DFT (PBE) gives Ge replacing Sb in AlGa₃Sb₄ (#215) (doped with 25% germanium) a lattice parameter a of 6.107 Å and an average nearest-neighbor distance at the 4-coordinate dopant site of 2.514 Å. DFT (PBEsol) predicts that Se replacing As in Tl₃AsS₃ (#160) (1 out of 4) has a lattice parameter a of 9.421 Å, a unit-cell parameter c of 6.936 Å, an average nearest-neighbor distance at the 3-coordinate dopant site of 2.265 Å and a relative change in mean atomic volume of -0.706 %. DFT (PBE) gives Hg replacing Al in ScAlCl₆ (#148) (1 out of 4) a lattice parameter a of 6.284 Å, a unit-cell parameter c of 16.88 Å, an average nearest-neighbor distance at the 6-coordinate dopant site of 2.626 Å and a relative change in mean atomic volume of 3.125 %. DFT (PBEsol) predicts that ZnMn₂Se₄ (#227) has a lattice parameter a of 10.45 Å, a calculated density of 5.715 g/cm^3, a ⟨d_NN⟩ of 2.455 Å and a mean bond length at the Zn site for 4-fold coordination of 2.429 Å. When it is measured, a = 10.9 Å (spinel). r2SCAN meta-GGA gives Ga replacing Ge (next to 2 Ge and 6 Pt) in Pt₈Ge₃Si₅ (#6) (1 out of 6) a lattice parameter a of 5.669 Å, a b-axis length of 7.247 Å, a unit-cell parameter c of 6.058 Å, an average nearest-neighbor distance at the 8-coordinate dopant site of 2.688 Å and a relative change in mean atomic volume of -0.384 %. DFT (PBE) gives MoSi2-type Cr₂Al a lattice parameter a of 2.957 Å and a unit-cell parameter c of 8.649 Å. In the lab, Cr2Al (I4/mmm) shows a = 3, c = 8.65 Å (tetragonal MoSi2 type, 298 K, powder neutron diffraction). PBE+D3(BJ) predicts that Ga₄SeS₃ (#156) has a lattice parameter a of 3.650 Å and a unit-cell parameter c of 15.59 Å. DFT (PBE) gives a (100)-oriented slab of In₆Al (thickness t ≈ 12 Å) a lattice parameter a of 3.331 Å, a b-axis length of 9.404 Å, a ⟨d_NN⟩ of 3.132 Å and a geometric thickness (center to center of the outermost atoms) of 9.761 Å. r2SCAN meta-GGA predicts that Ga substituting for Al (next to 9 Al and 2 Ru) in RuCuAl12 (Amm2) (1 in 48) (remark: doubtful: the k-mesh, or the interpolation on it, may be too coarse) has a lattice parameter a of 8.836 Å, a b-axis length of 7.545 Å and a unit-cell parameter c of 6.519 Å. DFT (PBEsol) predicts that YInAlGaO6 (R3) has a lattice parameter a of 5.274 Å and a unit-cell parameter c of 13.29 Å. DFT (PBEsol) predicts that Cl replacing O (6-fold site) in Sr₂HfZrO₆ (#87) (1 out of 24) has a lattice parameter a of 5.724 Å, a unit-cell parameter c of 8.524 Å, an average nearest-neighbor distance at the 2-coordinate dopant site of 2.432 Å and a relative change in mean atomic volume of 2.675 %. DFT (PBEsol) gives In replacing Al (site 1 of 4) in CuAl₇ (#12) (1 out of 21) a lattice parameter a of 12.11 Å, a b-axis length of 2.850 Å, a unit-cell parameter c of 9.330 Å, an average nearest-neighbor distance at the 12-coordinate dopant site of 2.884 Å and a relative change in mean atomic volume of 2.403 %. PBE+D3(BJ) predicts that LiBiO2 (Pmm2) (under +4.5% of biaxial strain in the (100) plane (on the ordered crystal's own axes)) has a lattice parameter a of 3.729 Å, a b-axis length of 4.117 Å and a unit-cell parameter c of 3.712 Å. r2SCAN meta-GGA predicts that WMo (#12) has a lattice parameter a of 9.992 Å, a b-axis length of 3.160 Å and a unit-cell parameter c of 8.940 Å. r2SCAN meta-GGA predicts that B₃N₂P (#156) has a lattice parameter a of 2.786 Å and a unit-cell parameter c of 6.912 Å. DFT (PBEsol) predicts that HfTiSi2 (Pmn21) has a lattice parameter a of 3.686 Å, a b-axis length of 6.642 Å, a unit-cell parameter c of 5.098 Å, a calculated density of 7.518 g/cm^3, a ⟨d_NN⟩ of 2.513 Å and a minimum distance between any two atoms of 2.420 Å. DFT (PBEsol) gives rock-salt cesium chloride a lattice parameter a of 6.891 Å, a calculated density of 3.417 g/cm^3, a ⟨d_NN⟩ of 3.446 Å and a mean bond length at the Cs site for 6-fold coordination of 3.446 Å. As measured, it has a = 7.11 Å (β (rock salt), above 730 K) and a density of 3.23 g/cm³ (halite type, high-temperature phase). PBE+D3(BJ) gives CuBiSCl₂ (#63) a lattice parameter a of 4.016 Å, a b-axis length of 12.52 Å and a unit-cell parameter c of 8.443 Å. Experimentally, it has a = 3.978, b = 12.763, c = 8.604 Å (orthorhombic Cmcm, precession-assisted 3D electron diffraction, on the paper's own axes). DFT (PBEsol) predicts that Pb replacing Sr in strontium fluoride (#139) (-2.25% biaxial strain in the (001) plane, 1/8 doping) has a lattice parameter a of 3.987 Å, a unit-cell parameter c of 5.885 Å, an average nearest-neighbor distance at the 8-coordinate dopant site of 2.511 Å and a relative change in mean atomic volume of 0.594 %. DFT (PBE) predicts that Cu substituting for Pd in BePdF6 (R-3) (1 in 4) has a lattice parameter a of 4.835 Å, a unit-cell parameter c of 12.73 Å, an average nearest-neighbor distance at the 6-coordinate dopant site of 1.968 Å and a relative change in mean atomic volume of -0.091 %. DFT (PBEsol) predicts that SnGe2SSe2 (P3m1) has a lattice parameter a of 3.962 Å and a unit-cell parameter c of 9.942 Å. DFT (PBE) gives GaAl₅As₆ (#12) a lattice parameter a of 13.76 Å, a b-axis length of 3.782 Å and a unit-cell parameter c of 8.937 Å. r2SCAN meta-GGA gives Si₅C₃ (#215) a lattice parameter a of 4.644 Å. DFT (PBE) gives Ni replacing Cu in S-MgCuAl₂ (doped with 12.5% nickel) a lattice parameter a of 3.988 Å, a b-axis length of 9.285 Å, a unit-cell parameter c of 7.143 Å, an average nearest-neighbor distance at the 9-coordinate dopant site of 2.560 Å and a relative change in mean atomic volume of -0.599 %.